Calculated properties

formula & space group & case & experimental value & functional & remark & maximum zone-center phonon frequency (no LO-TO splitting) [cm^-1] \\
\hline
monoclinic lanthanum niobate & - & - & highest zone-centre phonon = 803.4 cm⁻¹ (monoclinic fergusonite, powder, 300 K, Raman spectroscopy) & DFT-PBEsol & without LO-TO splitting & 785 \\
LiPd2Sn & Fm-3m & - & - & DFT-PBEsol & without LO-TO splitting & 359 \\
diamond (carbon) & - & at p = 4 GPa & C (diamond, Fd-3m) at ambient pressure: highest zone-centre phonon = 1332 cm⁻¹ (single crystal, T2g, Raman) & PET-OMAD-S (machine-learned potential) & without LO-TO splitting & 1285 \\
wurtzite copper(I) iodide & P6_3mc & - & CuI (F-43m): highest zone-centre phonon = 133 cm⁻¹ (single crystal, 80 K, Raman) & DFT-PBEsol & without LO-TO splitting & 154 \\
TaWMoIr & F-43m & - & - & MACE-MPA-0 (machine-learned potential) & without LO-TO splitting & 186 \\
InGaAsP3 & P3m1 & - & - & GFN1-xTB (tight binding) & without LO-TO splitting & 381 \\
otavite (cadmium carbonate) & R-3c & at p = 6 GPa & CdCO3 (R-3c) at ambient pressure: highest zone-centre phonon = 1393 cm⁻¹ (powder, Raman at ambient conditions) & DFT-PBEsol & without LO-TO splitting & 1425 \\
Ti2Pt2GeSi & P-4m2 & shear strain of +4.5% between the [001] and [110] directions & - & DFT-PBEsol & without LO-TO splitting & 342 \\